DFT results

hexagonal ScTe(10-13)/orthorhombic MoP2(010) interface / r2SCAN+rVV10 / work of interfacial separation: 1.88 J m⁻² / shortest distance across the interface: 2.45 Å / contact potential difference V_CPD: -1.60 eV
hexagonal Re(0001)/tetragonal GeO2(100) contact, lattice match 3 / r2SCAN+rVV10 with HSE06 band edges (remark: this method failed a lab check: a barrier's change between two metals on one substrate) / ΦBn: 0.102 eV / ΦBp: 3.65 eV
cubic ZnS(110) covered by trigonal CaI2(0001) / r2SCAN+rVV10 with HSE06 band edges / Ev(CaI2) - Ev(ZnS): -0.194 eV / Ec(CaI2) - Ec(ZnS): 0.681 eV
scandium zirconium nitride (Sc5Zr3N8) (R-3m) / DFT (r2SCAN) / misfit strain for the best symmetry-preserving match to 4H-SiC(0001): 3.9 % / area of the smallest cell lattice-matched to 4H-SiC(0001) to within 2%: 107 Å² / ε_misfit on 4H-SiC(0001) (best simple match with symmetry retained): 3.9 % / epitaxial strain on 4H-SiC(0001) at the optimal simple lattice match: 3.9 %
Te2O5 (P21) / DFT (r2SCAN) / average volume per atom: 14.2 Å^3/atom; vs experiment: volume = 13.85 Å³/atom (diffraction)
Pnma SnSe(100) on Pnma LaLuO3(111) / r2SCAN+rVV10 with HSE06 band edges / Ev(SnSe) - Ev(LaLuO3): 2.43 eV / Ec(SnSe) - Ec(LaLuO3): -3.15 eV
rhombohedral MoS2(0001)/wurtzite-derived Mg2PN3(100) interface / r2SCAN+rVV10 / work of interfacial separation: 0.481 J m⁻² / shortest distance across the interface: 2.77 Å / interfacial dipole shift: 0.845 eV
tetragonal YSi2(001)/orthorhombic Sr2Sn(001) interface / r2SCAN+rVV10 (remark: this method failed a lab check: work of separation) / work of interfacial separation: 1.26 J m⁻²
bcc Li(110)/hexagonal VB2(10-11) interface / r2SCAN+rVV10 / work of interfacial separation: 2.35 J m⁻² / shortest distance across the interface: 2.21 Å / contact potential difference V_CPD: -1.40 eV
P63/mmc WS2(0001) on I-42m Cu2CdGeTe4(103) / r2SCAN+rVV10 / work of interfacial separation: 0.239 J m⁻² / shortest distance across the interface: 2.32 Å / interfacial dipole shift: -0.281 eV
a-Al2Zr2O7/GaN interface / r2SCAN with hybrid band edges (remark: a learned potential made the glass; this method failed a lab check: barrier for electrons) / conduction band offset (Al2Zr2O7 minus GaN): 1.88 eV
junction between Ba0.5Pb0.5Zr0.25Hf0.75O3 and SrZrO3, coherently strained to (001)-oriented Ba0.5Pb0.5Zr0.25Hf0.75O3 / a dielectric-dependent hybrid with spin–orbit coupling (remark: this method failed a lab check: barrier for electrons) / Ec(SrZrO3) - Ec(Ba0.5Pb0.5Zr0.25Hf0.75O3): 0.713 eV
cubic CsAu(110)/rhombohedral Ba3W2O9(01-12) interface / r2SCAN+rVV10 / work of interfacial separation: 0.521 J m⁻² / shortest distance across the interface: 2.83 Å / interfacial dipole shift: -0.498 eV
indium aluminum phosphide (In2AlP3) (Imm2) / an estimate of the branch point (r2SCAN+rVV10) / branch-point energy relative to the valence band maximum: 0.61 eV
cubic ScB12(100)/NaTl-type LiGa(111) interface / r2SCAN+rVV10 / work of interfacial separation: 1.99 J m⁻² / shortest distance across the interface: 2.00 Å / contact potential difference V_CPD: 1.90 eV
hexagonal NbSi2(0001)/orthorhombic BaSiO3(001) interface / r2SCAN+rVV10 (remark: this method failed a lab check: work of separation) / work of interfacial separation: 0.808 J m⁻²
hexagonal YGa2(0001)/ferroelectric orthorhombic HfO2(100) interface / r2SCAN+rVV10 (remark: this method failed a lab check: work of separation) / work of interfacial separation: 2.19 J m⁻²
rhombohedral Pt3Te4(0001)/tetragonal ZrH2(112) interface / r2SCAN+rVV10 / work of interfacial separation: 1.49 J m⁻² / shortest distance across the interface: 2.88 Å / contact potential difference V_CPD: 1.56 eV
SrHI in bilayer form / r2SCAN+rVV10 (remark: this method failed a lab check: normal stiffness) / normal stiffness per unit area: 23.6 GPa/nm
rhombohedral PdCoO2(01-12)/tetragonal GeO2(110) interface / r2SCAN+rVV10 / shortest distance across the interface: 1.98 Å / interfacial dipole shift: -0.808 eV
TcTi gate on a-ZrO2 / DFT (r2SCAN) (remark: a learned potential made the glass) / work function of the metal surface exposed by separating the interface: 3.72 eV / unrelaxed work of separation: 3.62 J m⁻²
scheelite-type ZrGeO4(001)/monoclinic HfS3(001) interface / r2SCAN+rVV10 / work of interfacial separation: 0.352 J m⁻² / shortest distance across the interface: 3.09 Å / interfacial dipole shift: 0.234 eV
body-centered tetragonal In(101)/trigonal HfTe2(0001) interface / r2SCAN+rVV10 / work of interfacial separation: 0.461 J m⁻² / shortest distance across the interface: 3.24 Å / contact potential difference V_CPD: -0.848 eV
cubic V3Sn(110)/monoclinic TiS3(001) interface / r2SCAN+rVV10 / shortest distance across the interface: 2.15 Å / interfacial dipole shift: -1.06 eV
eulytite-type Bi4Ge3O12(100)/cubic Rb2O(100) interface / r2SCAN+rVV10 / work of interfacial separation: 1.05 J m⁻² / shortest distance across the interface: 2.06 Å / interfacial dipole shift: 3.57 eV
rhombohedral PdCoO2(01-12)/bcc W(110) interface, lattice match 2 / r2SCAN+rVV10 / work of interfacial separation: 3.50 J m⁻² / shortest distance across the interface: 1.97 Å / contact potential difference V_CPD: 0.0392 eV
fcc Al(100)/olivine-type Ca2GeO4(100) interface / r2SCAN+rVV10 / shortest distance across the interface: 1.83 Å / interfacial dipole shift: 3.23 eV
cubic RuAl(100)/hexagonal InGaO3(11-20) interface / r2SCAN+rVV10 (remark: this method failed a lab check: work of separation) / work of interfacial separation: 2.73 J m⁻²
cubic PbS(100)/tetragonal LaCuOSe(100) interface / r2SCAN+rVV10 / work of interfacial separation: 0.706 J m⁻² / shortest distance across the interface: 2.77 Å / interfacial dipole shift: 0.545 eV
Y3Si5 contact on Si(111), with Sc segregation / r2SCAN with HSE06 band edges (remark: this method failed a lab check: a barrier's change on adding atoms) / ΦBn: 0.204 eV / ΦBp: 0.915 eV
cubic BeSe(100)/kesterite Cu2ZnSnS4(001) interface, lattice match 3 / r2SCAN+rVV10 / work of interfacial separation: 1.70 J m⁻² / shortest distance across the interface: 2.04 Å
orthorhombic La3TaO7(100) covered by tetragonal Cu2ZnGeS4(001) / r2SCAN+rVV10 with HSE06 band edges / Ev(Cu2ZnGeS4) - Ev(La3TaO7): 1.62 eV / Ec(Cu2ZnGeS4) - Ec(La3TaO7): -1.64 eV